First-principles data

| Compound | Symmetry | System | expt. | Theory | Volume [Å³ per atom] |
|---|---|---|---|---|---|
| Li2AgF3 | I4/mmm | - | - | DFT (PBEsol) | 11.7 |
| WO3 (tungstic oxide) | P-421m | - | WO3 (P21/c): volume 13.22 Å³/atom (diffraction) | MACE-MPA-0 (machine-learned potential) | 14.5 |
| Mo2WTaAs4 | P-6m2 | - | - | DFT (PBE) | 21.0 |
| B1 cadmium telluride | - | - | CdTe (F-43m): volume 34.01 Å³/atom (diffraction) | DFT (PBEsol) | 26.8 |
| AlCu2Ir | P4/mmm | - | - | MACE-MPA-0 (machine-learned potential) | 13.0 |
| NbHfSr2O6 | I4/m | (100)-plane biaxial strain: -1.5% | - | r2SCAN meta-GGA | 13.1 |
| AlCu | P-6m2 | uniaxial [0001] strain of -1.5% | unstrained AlCu (C2/m): volume 14.03 Å³/atom (diffraction) | PET-OMAD-S (machine-learned potential) | 13.1 |
| W8Cr2Re5 | P42/mnm | - | - | DFT (PBE) | 15.6 |
| Fe2PtNi | Cmmm | +3% biaxial strain in the (010) plane | - | MACE-MPA-0 (machine-learned potential) | 13.2 |
| SnCuIn2 | C2/m | under 0.5 GPa pressure | - | TPSS | 22.1 |
| Co2TbKF8 | I422 | - | - | PBE+U | 14.7 |
| Ni3ZrC4 | P63/m | - | - | DFT (PBE) | 9.3 |
| cubic Pb2MgTeO6 | - | - | volume 12.72 Å³/atom (diffraction) | r2SCAN meta-GGA | 12.7 |
| ordered ScGa0.5Al0.5O3 | Cm | (100)-plane biaxial strain: +1.2% | - | PET-OMat-S (machine-learned potential) | 11.5 |
| HfSnO4 | P-4m2 | - | - | DFT (PBE) | 11.6 |
| Mo2Ti2CN3 | Imm2 | - | - | DFT (PBE) | 10.2 |
| GaAuLi2 | F-43m | - | volume 14.81 Å³/atom (diffraction) | PET-OMAD-S (machine-learned potential) | 14.4 |
| FeMn3 | Pmmm | - | - | PET-OMat-S (machine-learned potential) | 11.2 |
| Ca3SiTe | P-6m2 | - | - | PET-OMat-S (machine-learned potential) | 30.5 |
| rutile HfO2 | P42/mnm | -0.8% biaxial strain in the (001) plane | unstrained HfO2 (P21/c): volume 11.53 Å³/atom (diffraction) | CHGNet 0.3.0 (machine-learned potential) | 12.6 |
| Sn2CGe | P-6m2 | - | - | rev-vdW-DF2 | 23.5 |
| Cu3Se2 | Cmm2 | - | Cu3Se2 (P-421m): volume 17.56 Å³/atom (diffraction) | r2SCAN meta-GGA | 17.4 |
| Al2Co3Rh3 | P-6m2 | - | - | DFT (PBEsol) | 12.6 |
| SnSi5Ge6 | P3m1 | - | - | SevenNet-l3i5 (machine-learned potential) | 23.2 |